Computed values

* cubic ceria, [001] axis strained uniaxially by +1.5%: M05 calculated minimum direct energy gap 4.493 eV [lab value: unstrained CeO2 (cubic fluorite, Fm-3m): smallest direct gap 3.27 eV (powder, UV-vis absorption)]
* orthorhombic CsCuS in Cmcm, [010] axis strained uniaxially by +2.4%: HSE06 hybrid DFT calculated minimum direct energy gap 2.689 eV
* monoclinic K2Tl3InBr6 in C2, (001)-plane biaxial strain: +0.5%: B3PW91 calculated minimum direct energy gap 3.759 eV
* half-Heusler HfPdSn in F-43m, +1.2% biaxial strain in the (111) plane: DFT (PBEsol) calculated minimum direct energy gap 1.212 eV
* rhombohedral NaYSSe in R3m: DFT (PBEsol) calculated minimum direct energy gap 2.695 eV
* CaSe3 in Aea2, on the lattice of CaS3: ωB97X (remark: doubtful) calculated minimum direct energy gap 5.313 eV
* Cs3KAu4 in Pm-3m: PBEsol+D3 calculated minimum direct energy gap 0.610 eV
* CaHg2Cd2S5 in Imm2: DD-PBE0 calculated minimum direct energy gap 1.675 eV